First-principles data

DFT-PBEsol gives neutral antisite Mg on the Zn sublattice in ordered Mg<sub>0.5</sub>Zn<sub>0.5</sub>O [P3m1] (36-atom cell, from the pure elements) a formation energy of -2.37 eV. rSCAN gives Li4GeS2O2 [Cmcm] (remark: doubtful: it includes the strain energy of another functional's geometry) a mixing enthalpy with respect to Cmcm Li<sub>4</sub>GeO<sub>4</sub> and Cmcm Li<sub>4</sub>GeS<sub>4</sub> of 93.95 meV/atom. DFT-PBE gives a Co atom occupying a Ge lattice site in wurtzite germanium carbide (1 in 24) a cell parameter a of 3.238 Å, a lattice parameter c of 5.356 Å, a mean dopant-site bond length (CN = 4) of 1.929 Å and a volumetric strain based on volume per atom of -0.449 %. r2SCAN+rVV10 predicts that a (11-20)-oriented surface of InBP<sub>2</sub> [R3m] (7.2 Å film) (remark: doubtful: it includes the strain energy of another functional's geometry) has a surface energy γ of 0.33 J/m². PET-OMat-S (machine-learned potential) gives a neutral Cl vacancy in ordered Cs<sub>0.5</sub>Rb<sub>0.5</sub>Cl<sub>0.5</sub>I<sub>0.5</sub> [P4mm] (32-atom cell, from the pure elements) a formation energy of 3.82 eV. DFT (LDA) gives a Zn atom occupying an Al lattice site in caesium aluminate [Fd-3m] (1 in 8) a substitutional energy of 6.62 eV. HSE06@PBE predicts that zinc tin trioxide [C2/m] has a calculated electronic band gap of 2.61 eV. In the lab, ZnSnO3 (R-3) shows an optical gap of 3.7 eV (at an unstated temperature, by optical absorption). PW91 gives a (110) film of Ga2Cu (about 10 Å thick, with Pt for the outermost Ga) a work function φ of 5.05 eV. MACE-MPA-0 (machine-learned potential) gives a neutral Pd interstitial in 1T-palladium ditelluride (27-atom cell, Te-rich) a formation energy of 0.96 eV. PET-OMat-S (machine-learned potential) gives a neutral W vacancy (site 2 of 2) in W<sub>2</sub>MoReS<sub>8</sub> [Pmm2] (24-atom cell, from the pure elements) (remark: doubtful: it includes the strain energy of another functional's geometry) a formation energy of 5.72 eV. DFT-r2SCAN predicts that the (0001) surface of V3S4 [P63/m] (6.4 Å film) has a density of electronic states g(E) within roughly 0.2 eV on either side of the Fermi level of 0.680 states/eV per atom. DFT-PBE gives a Ge atom occupying a Si lattice site in 3R-calcium disilicide [R-3m] (under -1.2% of biaxial strain in the (0001) plane, 1 in 32) (remark: doubtful: it includes the strain energy of another functional's geometry) a substitutional energy of -0.03 eV. PW91 predicts that a freestanding sheet of orthorhombic germanium monoselenide (2 layers) has a calculated electronic band gap of 1.02 eV. Experiment gives GeSe (Pnma) a band gap of 1.26 eV (nanostructure, 4 layers, diffuse reflectance). optB86b-vdW predicts that a neutral Nb vacancy (site 4 of 4) in Ta<sub>2</sub>Nb<sub>4</sub>AsP<sub>5</sub> [Cm] (36-atom cell, from the pure elements) (remark: doubtful: it includes the strain energy of another functional's geometry) has a formation energy of 4.03 eV. PET-MAD-S 1.6 (machine-learned potential) gives ordered In<sub>0.5</sub>Ga<sub>0.5</sub>As<sub>0.75</sub>Sb<sub>0.25</sub> [R3m] (remark: without LO-TO splitting) a highest optical phonon frequency at Γ of 260 1/cm. PET-OMat-S (machine-learned potential) gives hafnium dioxide [P4<sub>2</sub>/nmc] a volume per atom of 11.2 Å³ per atom. As measured, HfO2 (P21/c) has a volume of 11.53 Å³/atom (diffraction). DFT (LDA) predicts that a (110)-oriented surface of Ga<sub>2</sub>AlAs<sub>3</sub> [Cmc2<sub>1</sub>] (11.8 Å film) (remark: doubtful: it includes the strain energy of another functional's geometry) has a surface energy γ of 0.76 J/m². DFT-PBE gives a (100)-oriented surface of Ga<sub>2</sub>AlP<sub>3</sub> [Imm2] (7.7 Å film) an E<sub>vac</sub> − E<sub>CBM</sub> of 4.13 eV. DFT-PBE predicts that quaternary Heusler MnCoNiSn has a cell parameter a of 6.040 Å. DFT-r2SCAN gives a neutral interstitial O atom in Al<sub>2</sub>NP [R-3m] (28-atom cell) a density of electronic states g(E) within roughly 0.4 eV on either side of the Fermi level of 0.100 states/eV per atom. PBE+D3(BJ) predicts that a neutral S vacancy (site 2 of 6) in CdZn<sub>5</sub>S<sub>6</sub> [P3m1] (48-atom cell, from the pure elements) (remark: doubtful: it includes the strain energy of another functional's geometry) has a formation energy of 3.70 eV. MACE-MPA-0 (machine-learned potential) predicts that a (100)-oriented surface of HgCd<sub>2</sub>SeTe<sub>2</sub> [I-4m2] (9.2 Å film) has a surface energy γ of 0.15 J/m². DFT-PBEsol gives a (101)-oriented surface of titanium diantimonide [I4/mcm] (4.3 Å film) a work function φ of 4.52 eV. DFT-r2SCAN predicts that a neutral N vacancy in ordered Ta<sub>0.5</sub>Nb<sub>0.5</sub>N [Amm2] (under +3% of biaxial strain in the (11-20) plane, 32-atom cell) has a density of electronic states g(E) within roughly 0.4 eV on either side of the Fermi level of 0.221 states/eV per atom.